{"compound": "In3PAsSb", "space_group": "P3m1", "system": "(11-20) surface, 4.4 Å film", "method": "DFT (PBEsol)", "VBM depth below vacuum [eV]": 5.1}
{"compound": "MoS2Se2W", "space_group": "P3m1", "system": "Ta_W defect, 1 in 4", "method": "PBE+D3(BJ)", "calculated largest energy gap near the Fermi level [eV]": 0.522, "calculated occupied-unoccupied gap [eV]": 0.000, "observed": "MoS2Se2W (alloy, P63/mmc): optical gap 1.74 eV (nanostructure, UV-Vis absorbance)"}
{"compound": "TiS3", "system": "sheet", "method": "DFT (PBEsol)", "remark": "doubtful: the gap is so narrow that the bands may be inverted", "orientationally averaged effective hole mass (harmonic average) [mₑ]": 0.525}
{"compound": "PtAu", "space_group": "R-3m", "system": "(11-20) surface, 7.0 Å film", "method": "DFT (PBEsol)", "⟨d_NN⟩ [Å]": 2.692, "z_max − z_min of the slab's atomic positions [Å]": 5.620, "minimum nearest-neighbour distance [Å]": 2.599}
{"compound": "Mg-Bi compound MgBi", "system": "(11-20)-oriented slab, about 9 Å thick, with Zn for the outermost Mg", "method": "DFT (PBEsol)", "electron work function [eV]": 4.0}
{"compound": "(11-20) Cd2SSe surface", "space_group": "P3m1", "system": "4.3 Å film", "method": "PBEsol+D3(BJ)", "calculated minimum direct band gap [eV]": 2.232}
{"compound": "(010) Ge2STe surface", "space_group": "Cm", "system": "6.0 Å film", "method": "DFT (PBEsol)", "VBM depth below vacuum [eV]": 4.8}
{"compound": "Ta-Nb-Ru compound TaNbRu2", "space_group": "P4/mmm", "system": "W_Ta defect, 1 in 8", "method": "DFT (PBEsol)", "DOS within ~0.4 eV of E_F [states/eV per atom]": 0.858}
{"compound": "gallium phosphide (GaP)", "system": "(11-20)-oriented slab, about 8 Å thick, with N for the outermost P", "method": "PBE+D3", "calculated minimum direct band gap [eV]": 0.842}
{"compound": "PbZr3O4F6", "space_group": "Fm-3m", "system": "neutral O interstitial, 28-atom cell, from the pure elements", "method": "DFT (PBEsol)", "energy of formation [eV]": 3.2}
{"compound": "Mo3Se3Te5Zr", "space_group": "Pm", "system": "2D sheet, 2 layers", "method": "r2SCAN+rVV10", "remark": "doubtful", "electron work function [eV]": 5.5}
{"compound": "alpha-quartz germanium dioxide", "method": "HSE06@PBE", "calculated largest energy gap near the Fermi level [eV]": 5.276, "calculated occupied-unoccupied gap [eV]": 5.276, "observed": "band gap 6.6 eV (hexagonal, quartz type)"}
{"compound": "WV2MoO10", "space_group": "P-4", "system": "sheet, 2 layers", "method": "DFT (PBE)", "VBM depth below vacuum [eV]": 5.9}
{"compound": "Al4AsP3", "space_group": "I212121", "method": "HSEsol", "calculated VBM–CBM gap [eV]": 2.1}
{"compound": "carbon (C)", "space_group": "Fd-3m", "system": "(111) surface plane, 4.1 Å film, hydrogen-capped", "method": "r2SCAN+rVV10", "calculated minimum direct band gap [eV]": 3.403, "observed": "bulk C (diamond, Fd-3m): smallest direct gap 7.3 eV (Γ25'v to Γ15c)"}
{"compound": "CuPt-ordered AsIn2P", "method": "PET-OMat-S (machine-learned potential)", "cell volume per atom [Å³ per atom]": 28}
{"compound": "Ca-Au-Cd compound CaAu2Cd", "space_group": "Fm-3m", "system": "Zn_Au defect, 1 in 16", "method": "r2SCAN meta-GGA", "unit cell dimension a [Å]": 6.966, "mean distance between the dopant and its 8 nearest neighbours [Å]": 3.036, "relative variation of the volume per atom [%]": -0.069}
{"compound": "CGeSi2", "space_group": "P3m1", "system": "Si_C^0 defect, 36-atom cell", "method": "DFT (PBEsol)", "avg. 1NN radial relaxation around the defect (+ outward, − inward) [Å]": 0.309, "largest host-atom relaxation distance [Å]": 0.346}
{"compound": "Ga3Al2P4As", "space_group": "R3m", "method": "r2SCAN+D3(BJ)-ATM", "remark": "doubtful: it includes the strain energy of another functional's geometry", "E_f [eV atom⁻¹]": -0.6}
{"compound": "barium chloride (BaCl2)", "space_group": "P-62m", "system": "(10-10) surface plane, 13.9 Å film", "method": "HSE06@PBE", "VBM depth below vacuum [eV]": 7.8}
{"compound": "STe3W2", "system": "2D sheet", "method": "r2SCAN meta-GGA", "E_f [eV atom⁻¹]": -0.3}
{"compound": "InGa2N3", "space_group": "Cmc21", "system": "(100) surface, 5.0 Å film", "method": "HSE06@PBE", "calculated VBM–CBM gap [eV]": 2.1}
{"compound": "tantalum disulfide (TaS2)", "system": "2D sheet", "method": "DFT (PBE)", "remark": "doubtful", "DOS within ~0.4 eV of E_F [states/eV per atom]": 0.448}
{"compound": "Ga2NP", "space_group": "R3m", "system": "Ge_P defect, 1 in 7", "method": "DFT (PBE)", "DOS within ~0.4 eV of E_F [states/eV per atom]": 0.139}
{"compound": "Ga3Al2Sb5 (gallium aluminum antimonide)", "space_group": "R3m", "system": "(11-20) surface plane, 4.3 Å film", "method": "DFT (PBE)", "remark": "doubtful: it includes the strain energy of another functional's geometry", "γ_surf [J/m2]": 0.4}
{"compound": "HfZrN (hafnium zirconium nitride)", "space_group": "Cmmm", "system": "(010) surface plane, 15.4 Å film", "method": "DFT (PBE)", "DOS within ~0.2 eV of E_F [states/eV per atom]": 0.652}
{"compound": "Ge2HfO8Sn", "space_group": "P-1", "method": "WC", "remark": "doubtful: it includes the strain energy of another functional's geometry", "ΔE_mix vs. C2/m HfSn3O8 and C2/m HfGe3O8 [meV atom⁻¹]": 6.827}
{"compound": "Pt4SSe3Te4", "space_group": "P3m1", "system": "As_Te defect (site 2 of 4), 8.33% As", "method": "optB88-vdW", "DOS within ~0.4 eV of E_F [states/eV per atom]": 0.358}
{"compound": "In4Sb2AsP", "space_group": "P-42m", "method": "PET-OMat-S+D3(BJ) (machine-learned potential)", "cell volume per atom [Å³ per atom]": 31}
{"compound": "Na3LiAgCl3Br2", "space_group": "Imm2", "method": "DFT (PBEsol)", "cell volume per atom [Å³ per atom]": 22}
{"compound": "titanium disulfide (TiS2)", "space_group": "P-3m1", "system": "2D sheet, 1 layer", "method": "vdW-DF2", "remark": "doubtful: the average over energy may be far from the value at the Fermi level itself, and can even change the other way", "DOS within ~0.2 eV of E_F [states/eV per atom]": 0.130}
{"compound": "MoS3SeTa", "space_group": "P3m1", "system": "Bi_Ta defect, 1 in 4", "method": "LDA+SOC", "DOS within ~0.4 eV of E_F [states/eV per atom]": 0.209}